{"formula": "cubic RbO4I", "sg": "F-43m", "xc": "AM05", "atomic volume [Å³ per atom]": 25.3, "expt.": "RbO4I (I41/a): volume 19.04 Å³/atom (diffraction)"}
{"formula": "orthorhombic TiGeO4", "sg": "Cmmm", "case": "lattice parameters set to HfGeO4 values", "xc": "GGA-PBEsol", "remark": "doubtful", "⟨ε∞⟩": 6.552, "isotropically averaged refractive index n(λ → ∞)": 2.560}
{"formula": "Hf3Nb2C5", "sg": "R-3m", "case": "at 10 GPa", "xc": "PET-OMAD-S (machine-learned potential)", "atomic volume [Å³ per atom]": 11.3}
{"formula": "GaAlAsSb", "sg": "P3m1", "case": "+2% biaxial strain in the (0001) plane", "xc": "GGA-PBEsol", "remark": "without LO-TO splitting", "highest Γ-point phonon frequency [cm^-1]": 308}